Computed values

Formula & Space group & System & Method & Result & expt. \\
\hline
orthorhombic AcTh$_2$N$_3$ & Immm & - & PBEsol & magnetic moment 0.00 μB/atom & - \\
RuCu2Be3 & P4/mmm & - & r2SCAN & atomic volume 10.0 Å3/atom & - \\
orthorhombic Lu$_2$ScRuC$_4$ & Immm & - & r2SCAN & theoretical density 9.10 g/cm^3; energy above the convex hull of competing phases 3 meV/atom; cohesion energy 6.69 eV/atom; Fermi-level density of states 0.35 per eV per atom & - \\
LaRhBi & F-43m & - & r2SCAN & formation energy -0.82 eV/atom & - \\
orthorhombic ScTcB$_2$ & Amm2 & - & r2SCAN & atomic volume 10.9 Å3/atom & - \\
cubic CaPtCd$_2$ & Fm$\bar{3}$m & - & a learned potential, on a structure that the potential relaxed and DFT didn't & MLIP-relaxed volume (no DFT relaxation) 19.82 Å3/atom; E$_f$ (MLIP energy and geometry, not DFT-relaxed) -0.383 eV/atom; energy relative to competing phases from a machine-learning potential, on a geometry optimized with the potential but not with DFT 158 meV/atom & - \\
MgSb2O6 & P-31m & - & r2SCAN & formation energy -1.88 eV/atom & MgSb2O6 (P42/mnm): formation enthalpy -1733 kJ/mol (at 298 K, from the Gibbs energy and entropy) \\
Ir3Pd3Pt4H2 & P-4m2 & - & r2SCAN & atomic volume 12.9 Å3/atom & - \\
cubic NaAgSb & F$\bar{4}$3m & - & r2SCAN & width of the transparency window above the lowest plasmon 0.00 eV; hyperbolic window width ΔE 0.00 eV; CIELAB chroma 55; L* 64; red–green coordinate a* 32; yellowness (b*) 44 & - \\
monoclinic Cs$_2$TlBiBr$_6$ & P2$_1$/c & temperature: 300, bands: hse06, carriers: holes, doping: 19 & phonons at Γ and the response to a field (r2SCAN+rVV10) & static dielectric constant used in AMSET 11.6; polar phonon effective energy ħω_eff 16 meV & - \\
AcOBr & P4/nmm & - & r2SCAN+D4 & formation energy -3.34 eV/atom & - \\
trigonal Li$_2$SnF$_6$ & P$\bar{3}$1m & - & r2SCAN+rVV10 & min ω$_{opt}$(Γ) 177 1/cm; maximum phonon frequency ω$_{max}$ at Γ (with NAC) 639 1/cm & - \\
PdPtSBr2 & Cm & temperature: 300, bands: hse06, carriers: electrons, doping: 19 & AMSET (r2SCAN's bands fitted to HSE06's, with spin-orbit coupling) & fraction of electron scattering due to polar phonons in the pure crystal at 300 K 85 %; intrinsic electron–polar-phonon scattering rate at 300 K 41.6 per ps; Seebeck coefficient calculated with AMSET at 300 K and an electron concentration of 10¹⁹ cm⁻³ -306 μV K⁻¹ & - \\
Cs2CaGeCl6 & Fm-3m & - & an optimally tuned hybrid with spin-orbit coupling & computed band gap 6.17 eV & - \\
rhombohedral TlIrI$_6$ & R$\bar{3}$ & - & rev-vdW-DF2 & atomic volume 36.0 Å3/atom & - \\
tetragonal ZrTc$_2$ & I4$_1$/amd & - & r2SCAN & magnetic moment 0.00 μB/atom & - \\